Cd5Se3Te2 [Imm2] by mBJ → calculated minimum vertical band gap 1.468 eV [measured: CdSe0.6Te0.4 (hexagonal, P63mc): band gap 1.55 eV (film, optical absorption)]
ZnN2F2 [C2/m], at a pressure of 0.5 GPa by HSE06+D3(BJ) → calculated minimum vertical band gap 7.378 eV
Mg2Hg3Zn3S8 [P3m1] by r2SCAN → calculated minimum vertical band gap 0.819 eV
InAl3P4 [P3m1] by B1WC → calculated minimum vertical band gap 2.622 eV